Computed values

We ran r²SCAN, from the Fermi surface on NbCo6Al5 (Cmmm, orthorhombic) and found that its ⟨ħω_p⟩ is 3.72 eV.

When Ba4MgSi2N6 (Fddd) is calculated with r2SCAN meta-GGA, the theoretical density is 5.18 g cm⁻³, the formation energy ΔE_cp relative to the most competing phases is -13 meV per atom and the cohesive energy (E_coh) is 4.83 eV/atom.

Experiment gives Li2CdSnS4 (Pmn21) a volume of 22.48 Å³/atom (296 K, diffraction). When wurtz-stannite Li2CdSnS4 is calculated with r²SCAN+rVV10, the average volume per atom is 22 A^3/atom.

We ran r²SCAN+rVV10 on NbPdGe (Pnma, orthorhombic) and found that its theoretical density is 9.58 g cm⁻³, its formation energy ΔE_cp relative to the most competing phases is 11 meV per atom, its cohesive energy (E_coh) is 5.63 eV/atom and its electronic density of states at the Fermi level N(E_F) is 0.56 per eV per atom.

We ran RPBE on a (110)-oriented surface of Ca2CdN2 (I4/mmm, tetragonal) and found that its E_ads(H) from RPBE is -0.79 eV.

When the (110) surface of Y5AsTe4 (I4/mmm) is calculated with r2SCAN meta-GGA (remark: on (110), O next to Y, H to As and Y), the dissociation barrier of adsorbed H2O (r2SCAN) is 0.77 eV and the H2O dissociation TS energy (r2SCAN) is -0.073 eV.

We ran r²SCAN+rVV10 on a (110)-oriented surface of Hg5Ga2Se8 (I-4m2, tetragonal) and found that its surface energy is 0.4 J/m².

When a Sn substitutional on S in beta-cuprous thiocyanate (P6_3mc, hexagonal) is calculated with r²SCAN, against HSE06's band edges, the depth of the donor charge transition level from the CBM is 2.35 eV, the energy of the defect's acceptor level (E_VBM = 0) is 1.99 eV and the deepest defect level measured from the nearest band edge is 1.21 eV.

When a (001)-oriented surface of Cu3SI (P2_1, monoclinic) is calculated with the study of adsorption in HSE06 (starting from r²SCAN+rVV10's structures), the CO adsorption energy (HSE06) is 0.02 eV.

When HfTa4As4 (I4/m, tetragonal) is calculated with r2SCAN meta-GGA, the theoretical density is 11.69 g cm⁻³, the formation energy ΔE_cp relative to the most competing phases is 138 meV per atom, the cohesive energy (E_coh) is 6.09 eV/atom and the electronic density of states at the Fermi level N(E_F) is 0.41 per eV per atom.

When a (11-1)-oriented surface of wolframite-type scandium orthotantalate (P2/c, monoclinic) is calculated with r2SCAN meta-GGA, the non-dissociative H2 adsorption energy with the r2SCAN functional is -0.18 eV.

We ran r²SCAN+rVV10 on PbDy2Te4 (Pnma) (remark: 4f moments left out) and found that its magnetic moment is 0.0 μB/atom.